Computed values

PBEsol gives monoclinic ZrO2 (space group P21/c) (-0.75% uniaxial strain along [010]) a length of lattice vector a of 5.146 angstrom, a cell parameter along the b axis of 5.173 angstrom, a lattice parameter c of 5.317 angstrom, a mass per unit volume of 5.868 g/cm3, an avg. NN distance r_NN of 2.077 angstrom and a shortest Zr nearest-neighbour distance of 2.043 angstrom. When ZrO2 (P21/c) is measured, a = 5.151, b = 5.212, c = 5.317 Å (high-resolution neutron powder diffraction, on the paper's own axes). When unstrained ZrO2 (baddeleyite, P21/c) is measured, the density is 5.69 g/cm³.

r2SCAN predicts that ordered Ge0.125Si0.875 (space group I-42m) has a length of lattice vector a of 5.465 angstrom, a lattice parameter c of 10.93 angstrom, a mass per unit volume of 2.739 g/cm3 and an avg. NN distance r_NN of 2.359 angstrom.

PBE+U gives V3MnO4F4 (space group Ama2) a length of lattice vector a of 12.51 angstrom, a cell parameter along the b axis of 6.679 angstrom and a lattice parameter c of 6.639 angstrom.

r2SCAN predicts that Pb4Zr2Sb2O13 (space group Imm2) has a length of lattice vector a of 7.545 angstrom, a cell parameter along the b axis of 7.583 angstrom, a lattice parameter c of 10.69 angstrom, a mass per unit volume of 7.941 g/cm3, an avg. NN distance r_NN of 2.076 angstrom and a shortest O nearest-neighbour distance of 1.970 angstrom.

PBEsol gives ScZrRu3Ni3 (space group P-4m2) a length of lattice vector a of 3.838 angstrom, a lattice parameter c of 7.408 angstrom, a mass per unit volume of 9.367 g/cm3, an avg. NN distance r_NN of 2.648 angstrom, a shortest Ru nearest-neighbour distance of 2.643 angstrom and a maximum distance from Ru to its first-shell neighbors of 2.714 angstrom.

PBEsol predicts that Li2AgCl3 (space group Immm) (+0.8% isotropic strain within the (100) plane) has a length of lattice vector a of 3.643 angstrom, a cell parameter along the b axis of 5.279 angstrom, a lattice parameter c of 11.28 angstrom, a mass per unit volume of 3.493 g/cm3, an avg. NN distance r_NN of 2.547 angstrom and a shortest Li nearest-neighbour distance of 2.506 angstrom.

PBE gives Ti4H5 (space group P-42m) a length of lattice vector a of 4.237 angstrom, a lattice parameter c of 4.551 angstrom, a mass per unit volume of 3.994 g/cm3 and an avg. NN distance r_NN of 1.882 angstrom.

PBEsol gives Mo3Re7 (space group P3m1) (at 10 GPa) a length of lattice vector a of 2.729 angstrom, a lattice parameter c of 22.44 angstrom, a mass per unit volume of 18.27 g/cm3, an avg. NN distance r_NN of 2.699 angstrom, a shortest Mo nearest-neighbour distance of 2.729 angstrom and a maximum distance from Mo to its first-shell neighbors of 2.851 angstrom.

PBE predicts that ReMoO5 (space group Cc) (at 2 GPa) has a length of lattice vector a of 12.70 angstrom, a cell parameter along the b axis of 4.825 angstrom, a lattice parameter c of 5.413 angstrom, a mass per unit volume of 7.401 g/cm3, an avg. NN distance r_NN of 1.883 angstrom and a shortest Re nearest-neighbour distance of 1.840 angstrom.

PBEsol gives HgGeO3 (space group R32) (-3% isotropic strain within the (0001) plane) a length of lattice vector a of 5.339 angstrom, a lattice parameter c of 13.84 angstrom, a mass per unit volume of 9.372 g/cm3, an avg. NN distance r_NN of 1.972 angstrom, a shortest Hg nearest-neighbour distance of 2.166 angstrom and a maximum distance from Hg to its first-shell neighbors of 2.166 angstrom.

PBEsol predicts that Ti2TaVS8 (space group Cmm2) (+1.5% biaxial strain in the (100) plane) has a length of lattice vector a of 8.173 angstrom, a cell parameter along the b axis of 8.393 angstrom, a lattice parameter c of 6.699 angstrom, a mass per unit volume of 4.221 g/cm3, an avg. NN distance r_NN of 2.345 angstrom and a shortest V nearest-neighbour distance of 2.289 angstrom.

PBE gives hexagonal BaTiO3 (+2% uniaxial strain parallel to [0001]) a length of lattice vector a of 5.738 angstrom, a lattice parameter c of 14.33 angstrom, a mass per unit volume of 5.686 g/cm3, an avg. NN distance r_NN of 2.165 angstrom, a shortest O nearest-neighbour distance of 1.978 angstrom and a maximum distance from O to its first-shell neighbors of 2.015 angstrom. Measurements on unstrained BaTiO3 (hexagonal, P63/mmc) find a = 5.735, c = 14.05 Å and a density of 5.806 g/cm³.